Computed values

At the DFT (r2SCAN) level, a (101̄4)-oriented rhombohedral GdRh₃ surface (space group R3̄m) shows a work function of 3.38 eV.

At the DFT (r2SCAN) level, monoclinic Ti₁₆O₃₁ (space group C2/m) shows a density of 3.75 g/cm³, an energy above competing phases of 30 meV/atom, a cohesive energy of 6.75 eV/atom and a states at Fermi level of 0.12 per eV per atom.

According to RPBE, the (0001) surface of Pd5Pb (space group P-3m1) (slab: large) has an adsorption energy of H by RPBE of -0.51 eV, an adsorption energy of S by RPBE of -0.85 eV and an adsorption energy of H less that of S by RPBE of 0.34 eV.

According to r2SCAN+rVV10, the (0001) surface of SbS2 (space group P-3m1) has a surface energy of 0.16 J/m².

At the r2SCAN+rVV10 level, triclinic GdSb₁₈As₅S₃₆ (space group P1) shows a volume of 24.2 Å³ per atom.

At the DFT (r2SCAN) level, orthorhombic NaSr₂AsF₁₀ (space group Cmcm) shows a net moment of 0.00 μB per atom.

At the DFT (r2SCAN) level, Sc5Ti4N7 (space group R-3m) shows a bulk modulus of 201 GPa.

According to DFT (r2SCAN), a (1 1 2)-oriented tetragonal TaPt₅Si surface (space group P4/mmm) has a surface energy of 1.46 J/m².

According to DFT (r2SCAN), A15 W₃Si has a volume of 14.8 Å³ per atom.

According to DFT (r2SCAN), tetragonal BaNd₂CuO₅ (space group P4/mbm) has a volume of 14.6 Å³ per atom. Experimentally, BaNd2CuO5 (P4/mbm) has a volume of 14.49 Å³/atom (diffraction).

According to r2SCAN+rVV10, against HSE06's band edges, N on O's site in SiOS3 (space group P31) (remark: relaxed again to a volume 9% smaller than its try's) has a defect's donor level, below the conduction-band bottom of 3.32 eV, a defect's acceptor level, above the valence-band top of 1.31 eV, a defect's deepest level, from the nearer band edge of 1.31 eV, a peak of the defect's emission of 1.73 eV and a defect's classical barrier to capture of 1.26 eV.

According to r2SCAN+U, tetragonal Co₂VF₆ (space group P4₂/mnm) has a bulk modulus of 113 GPa.

According to DFT (r2SCAN), a (213̄0)-oriented hexagonal K₃Na₃Ge₄O surface (space group P6₃mc) (remark: perhaps lowered by a distortion) has a surface energy of 0.31 J/m².

At the hybrid DFT (HSE06) level, Nd3YSe6 (space group R3) (remark: 4f levels left out) shows a calculated band gap of 2.81 eV.

At the DFT (r2SCAN) level, a (1 0 0)-oriented tetragonal Pd₄AgHg₃ surface (space group P4/mmm) shows a surface energy of 0.95 J/m².

At the hybrid DFT (HSE06) level, tetragonal BaLa₂ZnO₅ (space group I4/mcm) shows an energy of formation of -2.89 eV per atom.